Al₂GaSb₃ (No. 157) by DFT (LDA) -> theoretical smallest direct gap 0.441 eV
zinc-blende BP by optB88-vdW -> theoretical smallest direct gap 3.498 eV; vs measured: BP (F-43m): smallest direct gap = 4.25 eV (film, photo- and electroreflectance)